RPBE predicts that rutile magnesium fluoride [P4₂/mnm] has an ion-clamped dielectric constant of 1.97. Experimentally, it has an electronic permittivity of 1.9 (rutile). OFR2 predicts that Hf₃Si₂ (hafnium silicide) [P4/mbm] has an E_f of -0.79 eV/atom. r2SCAN+D3 gives ilmenite magnesium titanate (remark: of the electrons alone, at long wavelengths) a n of 2.09 and a birefringence of 0.271. In the lab, it shows a refractive index of 2.19 (geikielite (hexagonal), mean index). B3LYP gives orthorhombic LaGaO3 [Pnma] an E_f of -2.88 eV/atom. HSE06+D3 gives GdAgGe (gadolinium silver germanide) [P6̄2m] an E_f of -0.77 eV/atom. HSE06 gives intermetallic YCu₂ [Imma] a modulus of elasticity in shear (isotropic) of 16.6 GPa, a Young's modulus (isotropic average) of 46.6 GPa, a polycrystalline Poisson's ratio ν of 0.400, an elastic stiffness c11 of 122 GPa, an elastic stiffness c12 of 49.8 GPa and an elastic stiffness c13 of 75.4 GPa. MS2 gives alpha-Sn₂Hg₃K₂S₈ a calculated energy gap of 1.65 eV. In experiments on it, the band gap is 2.4 eV (α, orthorhombic). HISS gives CsCuS6 [P-1] (on the r2SCAN+rVV10 structure) a calculated energy gap of 2.28 eV. Experiment gives it a band gap of 2.2 eV. rev-vdW-DF2 predicts that rock-salt EuS [Fm-3m] (remark: without LO-TO splitting) has a highest Γ-point phonon frequency of 213 cm^-1. In the lab, EuS (Fm-3m) shows a zone-centre TO phonon of 186.5 cm⁻¹ (cubic, 2 K, IR measurement). RPBE gives zirconium trisulfide (ZrS₃) [P2₁/m] (remark: without LO-TO splitting) a highest Γ-point phonon frequency of 526 cm^-1. In experiments on it, the highest zone-centre phonon is 530 cm⁻¹ (298 K, Ag mode, Raman). PBE0 predicts that thiospinel iron chromium sulfide has a mean atomic volume of 18.1 Å³/atom. When it is measured, the volume is 17.85 Å³/atom (diffraction). MS2 predicts that La₃Si₂ (lanthanum silicide) [P4/mbm] has an a-axis length of 7.898 Å and a c-axis lattice parameter of 4.411 Å. In the lab, it shows a = 7.87, c = 4.5 Å.